Simulation summary

Calculations on the (100) face of AlGa₂As₂Sb (Pmn2₁) (4.1 Å thick film) with LDA (remark: doubtful: it includes the strain energy of another functional's geometry) yield a specific surface energy of 0.63 J m-2. Calculations on AgYSb₂ (P4/nmm) with CHGNet 0.3.0 (machine-learned potential) yield a V/N of 25.1 Å3/atom. With PBE, we obtain for ScIn3N4 (Pm-3m) an E_mix (ref. InN and ScN, both Fm3̄m) of 60.56 meV atom⁻¹. Calculations on ordered Sn₀.₂₅Si₀.₇₅C (P4̄3m) with PET-MAD-S 1.6 (machine-learned potential) yield a polycrystalline longitudinal sound velocity of 9.454 km/s, a polycrystalline transverse sound velocity of 5.909 km/s and a Debye temperature from elastic constants of 854.5 K. Calculations on the (111) surface of L12 MnNi3 (Pm-3m) (8.2 Å film) with revPBE yield a work function φ of 4.62 eV. Calculations on SnPbO₂ (Imma) with rev-vdW-DF2 yield a unit-cell edge length a of 5.536 Å, a length of lattice vector b of 5.592 Å and a unit-cell parameter c of 9.956 Å. With PET-MAD-S 1.6 (machine-learned potential), we obtain for Pb4SnSe5 (I4/mmm) a compression modulus of 48 GPa. Calculations on Ge incorporated on the Sb sublattice (GeSb) (5-fold site) in Pd₂LaSb₂ (P4/nmm) (doped with 25% germanium) with WC yield a DOS within ~0.4 eV of EF of 0.475 states/eV per atom. Calculations on a neutral vacancy on the Al sublattice (VAl) in B2 IrAl (32-site supercell) with r2SCAN yield an average nearest-neighbor outward relaxation at the defect site of 0.011 Å and a greatest distance moved by any host atom of 0.060 Å. With LAK, we obtain for CdPbSeTe (R3m) a calculated band-gap energy of 0.42 eV. With RPBE, we obtain for a neutral Pb-on-Si antisite in a sheet of Pb3SiC2 (24-atom cell, from the pure elements) an E_f of 1.00 eV. With PET-OMAD-S (machine-learned potential), we obtain for MnP-type PdGe (Pnma) a formation energy per atom of -0.52 eV/atom. Experiment gives InCuSe2 (I-42d) a = 5.782 Å (chalcopyrite) and a density of 5.77 g/cm³ (chalcopyrite). With PBEsol, we obtain for chalcopyrite InCuSe₂ (I4̄2d) a unit-cell edge length a of 5.762 Å, a unit-cell parameter c of 11.60 Å, a density of 5.801 g/cm3, an average nearest-neighbor distance of 2.449 Å and a shortest interatomic distance of 2.393 Å. Calculations on a (111) film of MgZr3 (about 10 Å thick, with Sn for the outermost Mg) with PBEsol yield a DOS within ~0.2 eV of EF of 1.360 states/eV per atom. When Cu2HgSnS4 (I-42m) is measured, a = 5.57 Å. Calculations on Cu2HgSnS4 (I-42m) with PBE yield a unit-cell edge length a of 5.653 Å and a unit-cell parameter c of 11.06 Å. With PBEsol, we obtain for the (010) face of SnBaS₂ (P2₁/c) (18.1 Å thick film) a specific surface energy of 0.23 J m-2. Experiment gives InSe (layered, R3m) an electron affinity of 4.45 eV (few layers). With PBE+D3(BJ), we obtain for a freestanding sheet of gamma-InSe (1L nanosheet) an electron affinity (EA) of 4.36 eV. Calculations on GaSc₅N₆ (P2/m) with HSE06 yield a calculated band-gap energy of 1.37 eV. Calculations on a (112̄0) slab of ordered Hf₀.₅Zr₀.₅ (~10 Å thick, outermost Hf replaced by Mg) with AM05 yield a DOS within ~0.2 eV of EF of 1.090 states/eV per atom. With PBE, we obtain for Ge₃Si₂C (P3m1) a DOS within ~0.4 eV of EF of 0.103 states/eV per atom. Calculations on ZrCdY₂O₆ (P2₁/c) with PBE (remark: doubtful) yield a hole effective mass (harmonic mean over directions) of 1.310 m₀. With PBE, we obtain for the (11-20) surface of Ti2InC (P63/mmc) (7.8 Å film) a DOS within ~0.2 eV of EF of 0.877 states/eV per atom. Calculations on ordered Ta₀.₅Nb₀.₅C (P6̄) with PBE (remark: doubtful: the cell's symmetry or starting geometry may have kept it from a lower structure) yield a formation energy per atom of -0.14 eV/atom. Calculations on SnSSe (C2/m) with PBE+D3(BJ) yield a mean layer spacing of 5.917 Å.